Calculated properties

- SbNbSe4 (space group Cmmm): PET-MAD-S 1.6 (machine-learned potential) ΔH_f -0.38 eV atom⁻¹
- MgZnSe2 (space group R-3m): DFT-PBEsol (remark: doubtful: the gap is so narrow that the bands may be inverted) hole effective mass (harmonic mean over directions) 0.558 m₀
- WTiAl10 (space group P312), under uniaxial strain of -3% in the [0001] direction: DFT-PBEsol strain-induced change in total energy 9.129 meV per atom, longitudinal stress in uniaxial tension (+) or compression (−) -5.798 GPa
- TaHfW2N4 (space group Pmm2), ordering with Pmm2 symmetry, 22% of pairs unlike: WC N(E) within ~0.4 eV of E_F 0.273 states/eV per atom
- spinel MgNi2O4: DFT-PBE magnetization M 0.29 μ_B/atom
- hcp silver, (0001) plane strained biaxially by +3%: EAM (force field) (remark: without LO-TO splitting) highest Γ-point phonon frequency 172 cm-1
- Ga4TeSe3 (space group P3m1), under 2 GPa pressure: PBE+D3(BJ) average volume per atom 24.5 A^3/atom
- Al4Sb3P (space group P-43m): DFT-PBEsol effective mass of electrons 0.20 m₀
- NaTaO2S (space group P4/mmm): PET-OMat-S (machine-learned potential) lowest zone-center optical phonon frequency (negative if imaginary) -144.6 cm-1
- CuInI3Br (space group Cm): PBE+D3(BJ) computed bandgap energy 0.18 eV
- LuAgS2 (space group I41/amd), (100) plane strained biaxially by +0.8%: DFT-PBEsol effective mass of electrons 0.25 m₀
- Sr2BiTaO6 (space group Amm2), applied [001]–[100] shear of +1.5%: DFT-PBE computed bandgap energy 1.21 eV
- half-Heusler lithium zinc phosphide, (001) plane strained biaxially by +2%: DFT-PBE (remark: without LO-TO splitting) highest Γ-point phonon frequency 353 cm-1 [experiment: unstrained LiZnP (F-43m): highest zone-centre phonon = 363 cm⁻¹ (Raman scattering)]
- Mg3B5C (space group Amm2), (010) in-plane biaxial strain of +2.4%, no out-of-plane cell relaxation: vdW-DF-cx N(E) within ~0.2 eV of E_F 0.160 states/eV per atom
- Na3ScF2Cl4 (space group I4/mmm): HSE03 computed bandgap energy 5.45 eV
- InAlAs2 (space group F-43m): MACE-MPA-0+D3(BJ) (machine-learned potential) ΔH_f -0.27 eV atom⁻¹